First-principles data

With PET-OMat-S (machine-learned potential), we obtain for ScPt2In [P63/mmc] a lowest optical phonon at the zone centre (negative if imaginary) of 40.38 cm⁻¹.
Calculations on hexagonal In2AlP3 [P6_3mc] with TASK yield a calculated smallest direct gap of 2.415 eV.
With LAK, we obtain for tetragonal ordered MgSe0.5Te0.5 [P4/mmm] a mean electron mass of 0.25 electron masses.
With DFT-PBEsol, we obtain for monoclinic Cu2MnSnSSe3 [Cm] a lowest optical phonon at the zone centre (negative if imaginary) of 57.40 cm⁻¹.
With PET-OMat-S+D3(BJ) (machine-learned potential), we obtain for tetragonal CsCaSb [P4/nmm] a volume of 41.9 Å³ per atom.
Calculations on Nb3C2 [R3m] with hybrid DFT (HSE06) yield a calculated band gap of 0.00 eV.
With PET-MAD-S 1.6 (machine-learned potential), we obtain for rhombohedral ordered ZnS0.2Te0.8 [R3m] (+2.25% shear strain between [11-20] and [0001]) (remark: without LO-TO splitting) a top optical phonon of 305 cm⁻¹.
With GFN1-xTB (tight binding), we obtain for cubic palladium [Fm-3m] a volume of 15.8 Å³ per atom. Measurements on it find a volume of 14.71 Å³/atom (diffraction).
Calculations on monoclinic Ga2B2As2PSb [P2] with DFT (LDA) (remark: doubtful: it includes the strain energy of another functional's geometry) yield an energy of formation of 0.07 eV per atom.
With DFT-PBEsol, we obtain for FePb2 [Fmmm] a density of states within about 0.4 eV of the Fermi level of 0.790 states/eV per atom, a shear modulus (Hill average) of 39.42 GPa, a Young's modulus (Hill average) of 99.22 GPa, a highest zone-centre vibration of the computed cell of 171.9 cm⁻¹, a largest spin moment on one atom of 2.367 μB and a Poisson's ratio (Hill average) of 0.258.
With DFT (r2SCAN), we obtain for orthorhombic GaAl4As4Sb [Imm2] a calculated band gap of 1.43 eV.
With DFT (r2SCAN), we obtain for orthorhombic PbSnSeS [Pmm2] (+3% biaxial strain in the (100) plane, other dimensions held) (remark: without LO-TO splitting) a top optical phonon of 211 cm⁻¹.
With SevenNet-0 (machine-learned potential), we obtain for rhombohedral ordered PbSe0.2Te0.8 [R-3m] a bulk modulus of 39 GPa.
Calculations on Rb2ZrI6 [Fm-3m] with hybrid DFT (HSE06) yield a density of 4.176 g/cm³, a mean distance to the nearest neighbour of 3.147 Å, a lattice constant a of 11.76 Å and a mean distance from the I site to its first shell of neighbours of 2.857 Å.
Calculations on B2 CoFe [Pm-3m] with r²SCAN+rVV10 yield a density of states within about 0.4 eV of the Fermi level of 0.433 states/eV per atom, a spin polarisation near the Fermi level of -38.34 % and a largest spin moment on one atom of 3.095 μB. Measurements on it find an ordered moment of 2.9 μB (for Fe, ordered alloy, neutron diffraction and magnetometer).
With r²SCAN-L, we obtain for tetragonal GeNb2GaSb2 [P-4m2] a density of states within about 0.4 eV of the Fermi level of 0.377 states/eV per atom.
With hybrid DFT (HSE06), we obtain for rhombohedral AuSbF6 [R-3] (remark: without LO-TO splitting) a top optical phonon of 628 cm⁻¹.
With RPA@r²SCAN, we obtain for CsCl-type strontium telluride [Pm-3m] an energy relative to the rocksalt structure of 253.2 meV/atom.
With PBE0, we obtain for CdZn4Se4Te [Imm2] a calculated band gap of 2.22 eV.
With hybrid DFT (HSE06), we obtain for tetragonal AlBP2 [P-4m2] a calculated band gap of 1.43 eV.
With DFT (r2SCAN), we obtain for hexagonal YTlSSe [P-6m2] (-2.4% uniaxial strain along [0001]) a lattice constant a of 4.110 Å, a lattice constant c of 14.94 Å, a density of 6.145 g/cm³, a mean distance to the nearest neighbour of 2.912 Å, a shortest distance from Tl to its first shell of neighbours of 3.229 Å and a longest distance from Tl to its first shell of neighbours of 3.274 Å.
Calculations on monoclinic ScHfZr3 [Cm] with DFT-PBEsol yield a lowest optical phonon at the zone centre (negative if imaginary) of 91.58 cm⁻¹.
Calculations on MgZnO2 [Pmc21] with DFT (r2SCAN) yield a lowest optical phonon at the zone centre (negative if imaginary) of 99.40 cm⁻¹, a mean electronic relative permittivity of 3.389 and a long-wavelength refractive index (mean over directions) of 1.841.
Calculations on orthorhombic germania [Ama2] with hybrid DFT (HSE06) yield a calculated band gap of 5.75 eV. In the lab, GeO2 (rutile, P42/mnm) shows a band gap of 4.6 eV.